How well do first-principles methods describe C6H14Cl3N2NaO8 (P-1)?

Volume: calculated: r2SCAN+rVV10 10.4 Å³/atom | lab: 10.90 Å³/atom (200 K, diffraction)